crystal & space group & functional & result & experiment \\
\hline
Cs3 H18 N9 Y2 & #167 & r²SCAN & N–H nearest-neighbor distance 1.01 Å; Y–N nearest-neighbor distance 2.32 Å; Cs–N nearest-neighbor distance 3.34 Å & - \\
ScSb & P63/mmc & r2SCAN+rVV10 & formation enthalpy -1.1 eV/atom & ScSb (Fm-3m): formation enthalpy = -224 kJ/mol (298 K, direct synthesis calorimetry) \\
Ba2Pd3InGa4 & P-4m2 & r²SCAN & elastic stiffness constant C11 93.0 GPa; elastic stiffness constant C12 47.0 GPa; elastic stiffness constant C13 63.7 GPa; elastic stiffness constant C33 87.0 GPa; elastic stiffness constant C44 28.7 GPa; elastic stiffness constant C66 2.5 GPa & - \\
I1 O8 P2 Tl1 & #12 & r²SCAN & formation enthalpy -1.5 eV/atom & - \\
NbWMo3 & C2/m & r²SCAN & Nb 4d partial density of states at the Fermi level per eV per Nb atom 0.37; W 5d partial density of states at the Fermi level per eV per W atom 0.32; Mo 4d partial density of states at the Fermi level per eV per Mo atom 0.42 & - \\
Ga2 I6 Na1 Sc1 & #146 & r2SCAN+rVV10 & hull distance 91 meV/atom; cohesive energy 2.95 eV/atom; ρ_calc 4.32 g/cm³; formation energy with SOC -0.926 eV/atom & - \\
Ba1 Ga3 Os1 & #221 & r²SCAN & optical reflectivity R at 450 nm 43 %; optical reflectivity R at 550 nm 39 %; optical reflectivity R at 633 nm 37 %; optical reflectivity R at 650 nm 36 % & - \\
FeZn6 & Fm-3m & r²SCAN & shear elastic modulus 42.9 GPa; Young's modulus E 112 GPa; Poisson ratio (ν) 0.30; ρ_calc 7.33 g/cm³; bulk modulus 95.2 GPa; A^U 1.4 & - \\
Cs2 F6 Ho1 Rb1 & #14 & r²SCAN & formation enthalpy -3.6 eV/atom & - \\
Ag1 Pd1 S4 Sn1 & #74 & r²SCAN & Ag 4d partial density of states at the Fermi level per eV per Ag atom 0.057; Pd 4d partial density of states at the Fermi level per eV per Pd atom 0.58; Sn 5s partial density of states at the Fermi level per eV per Sn atom 0.003; Sn 5p partial density of states at the Fermi level per eV per Sn atom 0.038; S 3p partial density of states at the Fermi level per eV per S atom 0.24 & - \\
Ga1 Sc2 Si1 & #11 & r²SCAN & N(EF) 0.61 per eV per atom & - \\
Co2 La4 Sn1 & #9 & r²SCAN & N(EF) including spin-orbit coupling 0.55 per eV per atom & - \\